DFT results

crystal & symmetry & case & theory & remark & result & measured \\
\hline
NdS₃ & #63 & at p = 2 GPa & rev-vdW-DF2 & - & longest Nd–X distance (X = first-shell neighbor) 2.931 Å; ΔV/V_0 -3.341 % & - \\
rock-salt SnTe & #225 & -2.4% strain along the [001] axis, no transverse cell relaxation & HSE12 & - & theoretical minimum direct energy gap 0.200 eV; total energy per atom referenced to zero strain 10.39 meV per atom; stress along the uniaxial loading direction (positive for tension) -7.386 GPa & unstrained SnTe (Fm-3m): band gap 0.2 eV \\
Ba₂WTiO₆ & #225 & - & HISS & - & DOS near E_F (about ±0.2 eV) 0.248 states/eV per atom & - \\
ScNbO4 & Cmmm & +1.6% uniaxial strain along [100], other dimensions held & SevenNet-l3i5 (machine-learned potential) & - & total energy per atom referenced to zero strain 4.431 meV per atom; stress along the uniaxial loading direction (positive for tension) 7.030 GPa & - \\
TlMnOSe & #129 & - & r2SCAN & - & E_f -0.8 eV per atom & - \\
Ti₄AlC₂S & #187 & - & OFR2 & - & E_f -1.1 eV per atom & - \\
In2Hf2O7 & C2/m & - & r2SCAN & - & E_onset (α = 10 μm⁻¹) 4.947 eV; R(589 nm) 10.32 %; index of refraction at 589 nm 1.947; optical constant k at λ = 589 nm 0.000; index of refraction at 193 nm 2.227; optical constant k at λ = 193 nm 0.604 & - \\
Cs₂CdPb & #63 & - & optB88-vdW & - & V/N 46 Å3/atom & - \\
TaRhAu & I4mm & -3.6% biaxial strain in the (001) plane & PET-OMat-S (machine-learned potential) & - & V/N 16 Å3/atom & - \\
MgCu₂F₁₂ & #115 & at p = 0.5 GPa & rev-vdW-DF2 & doubtful: the gap is so narrow that the bands may be inverted & harmonic mean of the directional hole effective masses 2.107 m_e & - \\
TaMo₆ & #166 & - & EAM (force field) & - & θ_D^el 423.5 K & - \\
C₃₈H₂₂ & #14 & - & PBEsol+D3 & - & theoretical minimum direct energy gap 1.387 eV & - \\
HfSnSi2O8 & I-4m2 & - & PBEsol & - & bulk modulus B 217 GPa & - \\
Ti₂Au₂C & #166 & - & r2SCAN & - & V/N 15 Å3/atom & - \\
Sr₂UNiO₆ & #225 & - & HSE12s & - & V/N 14 Å3/atom & - \\
C3H5AuFN & P21/m & - & r2SCAN+D3(BJ) & - & V/N 10 Å3/atom & - \\
MnFe₈Pt₃ & #10 & - & HSE06 & not the ground state & theoretical E_g 0.0 eV & - \\
tetragonal Heusler MnRh₂Sb & - & - & RPA@PBEsol & doubtful: it includes the strain energy of another functional's geometry & E_f -0.5 eV per atom & - \\
PtPd3P & C2/m & - & PET-MAD-S 1.6 (machine-learned potential) & - & E_f -0.4 eV per atom & - \\
ZrOs₂Sn & #225 & - & r2SCAN & - & harmonic mean of the directional hole effective masses 0.156 m_e; Hill-averaged shear modulus G_H 121.0 GPa; VRH Young's modulus 309.8 GPa; C11 386.6 GPa; C12 159.9 GPa & - \\
CuZn₇ & #166 & - & WC & - & DOS near E_F (about ±0.2 eV) 0.303 states/eV per atom & - \\
PdPtB & #10 & +2.25% equibiaxial strain in (001) & r2SCAN & - & V/N 13 Å3/atom & - \\
Y2NiZn & P21/m & - & r2SCAN & - & a 5.822 Å; length of lattice vector b 4.394 Å; c-axis lattice parameter 7.306 Å; mass density 5.810 g/cc; mean NN distance 2.754 Å; cell angle beta (conventional cell) 112.6 ° & - \\
Ag₂SiSe₃ & #36 & - & PBEsol & - & V/N 24 Å3/atom & - \\